First-principles data

HgBeSiO4 [I-4] | r2SCAN | volume 11.7 Å³/atom
B20 CoSi [P213] | r2SCAN | volume 10.5 Å³/atom
V4HgC2 [P-3m1, trigonal] | r2SCAN | volume 12.2 Å³/atom
ζ-V2O5 [C2/m] | r2SCAN+D4 | volume 12.3 Å³/atom; vs measured: V2O5 (Pmmn): volume = 12.91 Å³/atom (diffraction)
EuHg23Cd8S32 [P-42m] | r2SCAN+rVV10 | volume 25.7 Å³/atom
NaNb9W4S2 [P4/mmm] | r2SCAN | volume 17.2 Å³/atom
Ti2TaMo3Ru [Pnma, orthorhombic] | r2SCAN | volume 15.6 Å³/atom
LiAg5Br6 [P3m1, trigonal], no spin | r2SCAN+D4 | volume 27.3 Å³/atom